Computed values

## scandium orthoaluminate (Cm), biaxial ε∥ = +1.5%, (100) plane
GGA-PBEsol results
atomic volume: 11.2 Å³ per atom
lab value: unstrained ScAlO3 (Pnma): volume = 9.30 Å³/atom (diffraction)

## Al₂AsP (P3m1), biaxial ε∥ = -1.5%, (101̄0) plane
PBE+D3 results
atomic volume: 21.4 Å³ per atom

## BC8 carbon
PET-OMat-S (machine-learned potential) results
atomic volume: 5.6 Å³ per atom
lab value: C (Fd-3m): volume = 5.67 Å³/atom (303 K, diffraction)

## Zr₂Mn₃Si (Ama2)
GGA-PBE results
atomic volume: 14.6 Å³ per atom

## orthorhombic nickel monosilicide (Pnma)
PET-OMAD-S (machine-learned potential) results
atomic volume: 11.8 Å³ per atom
lab value: volume = 12.15 Å³/atom (diffraction)

## NbSi₃C₂Ge₂ (P3m1)
MACE-MPA-0 (machine-learned potential) results
atomic volume: 14.5 Å³ per atom

## La₂AuCoSb₄ (P4̄m2)
PET-OMat-S (machine-learned potential) results
atomic volume: 25.7 Å³ per atom

## CdZrCSe (P3m1), -2% uniaxial strain along [0001]
DFT-LDA results
atomic volume: 21.0 Å³ per atom

## antifluorite dimagnesium plumbide
WC results
atomic volume: 26.5 Å³ per atom
lab value: volume = 26.62 Å³/atom (diffraction)

## zirconium titanate (Cmmm)
GGA-PBEsol results
atomic volume: 11.5 Å³ per atom

## Ga2AlAs2Sb (Cm), -2.25% uniaxial strain along [001]
GGA-PBE results
atomic volume: 25.4 Å³ per atom

## L10 NiFe (P4/mmm)
SevenNet-0 (machine-learned potential) results
atomic volume: 11.3 Å³ per atom
lab value: volume = 11.49 Å³/atom (diffraction)